Simulation summary

| Crystal | Symmetry | Case | Functional | Result | measured |
|---|---|---|---|---|---|
| CdTe (cadmium telluride) | - | - | GGA-PBE | calculated Eg 0.58 eV | band gap = 1.44 eV (298 K) |
| ordered Ge0.5Si0.5O2 | P321 | under 6 GPa | vdW-DF-cx | calculated smallest direct gap 4.340 eV | - |
| Ag3Cu3In2 | Pm | - | PET-OMAD-S (machine-learned potential) | G_VRH 27.58 GPa; isotropic Young's modulus in the Voigt–Reuss–Hill (VRH) scheme 76.09 GPa | - |
| GeSc4Te7 | P-3m1 | - | rVV10 | theoretical density 5.231 g/cc; ⟨dNN⟩ 2.921 Å; unit-cell edge length a 4.188 Å; lattice parameter c 23.94 Å; average distance from the Sc site to its 6 nearest neighbors 2.976 Å | - |
| Mg6ZnO7 | R-3m | -1.5% biaxial strain in the (10-10) plane | GGA-PBEsol | hole eff. mass (directional harmonic avg.) 1.661 mₑ; strain energy per atom 5.279 meV atom⁻¹; mean in-plane stress (negative in compression) -5.930 GPa | - |
| In3Li4Mn3O12 | F222 | - | PBE+U | volume per atom 11.4 Å^3/atom | - |
| CrGe2Hg2 | Imm2 | - | PET-OMat-S (machine-learned potential) | lowest optical phonon frequency at Γ (imaginary shown as negative) 22.35 1/cm | - |
| Al3P2Sb | P3m1 | - | PET-OMat-S (machine-learned potential) | lowest optical phonon frequency at Γ (imaginary shown as negative) 57.95 1/cm | - |
| Ba2O6TiZr | P4/mmm | - | rev-vdW-DF2 | calculated smallest direct gap 2.320 eV | - |
| Mg3S7SeZn5 | P3m1 | -1% (11-20) biaxial strain | GGA-PBEsol | strain energy per atom 1.544 meV atom⁻¹; mean in-plane stress (negative in compression) -1.087 GPa | - |
| Cr2O3 (chromia) | R-3c | - | BLYP | highest spin moment of any atom 2.676 Bohr magnetons | ordered moment = 2.76 μB (corundum, for Cr) |
| ZnTe (zinc telluride) | - | -1.5% (001) biaxial strain | LAK | volume per atom 29.8 Å^3/atom | unstrained ZnTe (F-43m): volume = 28.22 Å³/atom (diffraction) |